Measurements on MnTe (F-43m) find a bulk modulus of 37 GPa (film, from Brillouin-scattering elastic constants). We ran r2SCAN+rVV10 on cubic manganese telluride (MnTe) in F-43m and found that its B_0 is 42 GPa.
We ran r2SCAN on hexagonal AlMg2B2 in P-6m2 and found that its B_0 is 90 GPa.
We ran r2SCAN on tetragonal MoPr2C2 in P42/mnm and found that its B_0 is 125 GPa.
We ran r2SCAN on hexagonal WTaB4 in P63mc and found that its B_0 is 316 GPa.